Calculated properties

MACE-MPA-0 (machine-learned potential) gives PdTe2 in P-3m1 (+2% uniaxial strain along [1-100]) (remark: without LO-TO splitting) a top zone-centre optical mode of 152 cm-1. revPBE predicts that HgSeSn2Te2 in P-3m1 (biaxially strained by -1.5% in the (0001) plane, cell otherwise fixed) has an average DOS within approximately ±0.2 eV of the Fermi level of 0.396 states/eV per atom. revPBE predicts that Ag4BrN in P-43m has a lowest q = 0 optical phonon frequency ν_opt (minus sign if imaginary) of 10.61 cm-1. SevenNet-0 (machine-learned potential) predicts that Ba2HfO6Ru in P4/mmm (+0.8% (001) biaxial strain) (remark: not the ground state) has an average volume per atom of 14 Å3/atom. LAK predicts that AgCuAl2 in Pmm2 has an average DOS within approximately ±0.2 eV of the Fermi level of 0.217 states/eV per atom and a ⟨vF⟩ of 8.862 10⁵ m/s. vdW-DF-C09 gives Ba2SnTiO6 in Fm-3m (+2% biaxial strain in the (001) plane) an average volume per atom of 14 Å3/atom. PET-OMat-S (machine-learned potential) gives Al2PSb in R3m (at 2 GPa) a lowest q = 0 optical phonon frequency ν_opt (minus sign if imaginary) of 65.09 cm-1. BLYP predicts that Ag2FTe2Y in Cmmm has an average DOS within approximately ±0.2 eV of the Fermi level of 0.205 states/eV per atom. rev-vdW-DF2 predicts that ReS4W in P-6m2 (at 1.5 GPa) has an average DOS within approximately ±0.2 eV of the Fermi level of 0.592 states/eV per atom and a max. atomic spin moment ms of 0.001 μ_B. HSE06@PBE predicts that hexagonal lanthanum oxysulfide (+2.4% [0001] uniaxial strain) has a calculated direct band gap of 4.677 eV. r²SCAN gives BiNbTe4 in Imma (-1% (010) biaxial strain) a maximum first-shell Te–neighbour separation r_max of 3.365 Å and an εzz (z normal to the (010) plane) of 1.276 %. PBE+D3(BJ) gives NbSe5Te3W3 in Cm (+3% (100) biaxial strain) (remark: doubtful) an average DOS within approximately ±0.4 eV of the Fermi level of 0.279 states/eV per atom. PBE predicts that As17Mn6Tm6 in I-43m has an average volume per atom of 20 Å3/atom. PET-OMat-S (machine-learned potential) predicts that BrClK2 in R-3m (+0.75% (0001) biaxial strain) has a strain energy of 0.291 meV/atom and an average in-plane normal stress (+ tensile, − compressive) of 0.176 GPa. SevenNet-0 (machine-learned potential) predicts that AuCu3Sn4 in P2/m (+0.8% (001) biaxial strain) has a strain energy of 0.664 meV/atom and an average in-plane normal stress (+ tensile, − compressive) of 0.625 GPa. WC gives C5Hf4Nb in R-3m (keeping the Ta4NbC5 lattice) an average DOS within approximately ±0.2 eV of the Fermi level of 0.222 states/eV per atom. LDA predicts that Ca3O9W2 in R-3c has a density ρ of 6.368 g/cm³, a mean nearest-neighbour (NN) spacing of 2.005 Å, an a of 9.388 Å, a lattice parameter c of 12.95 Å and a Ca-site bond length averaged over the 12 nearest neighbours of 2.695 Å. LAK predicts that MgO3Zn2 in Cm has a directionally averaged hole effective mass (harmonic mean) of 0.856 m₀. PBEsol predicts that Si2TiO6 in I4/mmm has a heat of formation of -2.1 eV/atom. CHGNet 0.3.0 (machine-learned potential) predicts that VZr in Pm-3m (remark: not the ground state) has a B0 of 141 GPa. PET-OMAD-S (machine-learned potential) gives C2GaTa in P3m1 (remark: without LO-TO splitting) a top zone-centre optical mode of 772 cm-1. SevenNet-0 (machine-learned potential) gives EuMn4P4Sc in P2/m a lowest q = 0 optical phonon frequency ν_opt (minus sign if imaginary) of 96.10 cm-1. PET-MAD-S 1.6 (machine-learned potential) gives AlIn2P2Sb in I-4m2 (-0.75% (001) biaxial strain) a lowest q = 0 optical phonon frequency ν_opt (minus sign if imaginary) of 45.35 cm-1. WC gives NbP (niobium phosphide) in I41md (-3% [110] uniaxial strain) a calculated bandgap energy of 0.0 eV. Measurements on unstrained NbP (I41md) find a band gap of 0 eV (a metal, no gap).